First-principles data

HSE gives CsDyS2 (space group R-3m) a magnetic moment of 1.2 μB/atom.
r²SCAN gives Fe2PtGa3 (space group P4/mmm) (remark: doubtful: it relaxed to a cell whose proportions differ from the given one's by over 8%) a magnetic moment of 0.7 μB/atom.
r²SCAN+D3(BJ) predicts that C4H12Br4CuN2 (space group C2/c) (at 6 GPa) has a magnetic moment of 0.0 μB/atom.
SCAN+rVV10 gives Ni7Au2 (space group P-62m) a magnetic moment of 0.6 μB/atom.
PBEsol+SOC predicts that IrCo2PtSi4 (space group Pmmm) has a magnetic moment of 0.1 μB/atom.
WC gives FeCoPtNi (space group P2/m) a magnetic moment of 1.4 μB/atom. Experimentally, FeCoPtNi (alloy, Fm-3m) has a saturation moment per atom of 1.452 μB (50 K, isothermal magnetization).
r²SCAN predicts that MnNi5Ag6 (space group Immm) has a magnetic moment of 0.5 μB/atom.
BEEF-vdW predicts that Mn3Pd5 (space group P4/mmm) (alternating spin-up and spin-down (110) planes) has a magnetic moment of 0.0 μB/atom.
HSEsol predicts that MgCr5Te8 (space group F-43m) has a magnetic moment of 1.1 μB/atom.
vdW-DF-cx predicts that Heusler NbCo2Al (space group Fm-3m) (-1% uniaxial strain along [001]) has a magnetic moment of 0.5 μB/atom. In experiments on unstrained NbCo2Al (Fm-3m), the saturation moment per atom is 0.3375 μB.
GGA-PBEsol predicts that CrPt4 (space group P-1) ((100) plane strained biaxially by -3.6%) has a magnetic moment of 0.0 μB/atom.
r²SCAN+rVV10 predicts that V2Ni3Pd3 (space group Fmmm) has a magnetic moment of 0.3 μB/atom.
HSE gives iridium tetrafluoride (space group Fdd2) ((100) plane strained biaxially by +0.5%) a magnetic moment of 0.2 μB/atom.
GGA-PBEsol gives Co4ZnSi3 (space group R3) ((0001) plane strained biaxially by -2.4%) a magnetic moment of 0.1 μB/atom.
GGA-PBEsol predicts that L21 TaCo2Al ((110) plane strained biaxially by +1%) has a magnetic moment of 0.5 μB/atom. Measurements on unstrained TaCo2Al (Fm-3m) find a saturation moment per atom of 0.375 μB.
r²SCAN gives VPd3 (space group P6_3/mmc) ((0001) plane strained biaxially by +1.5%) a magnetic moment of 0.4 μB/atom.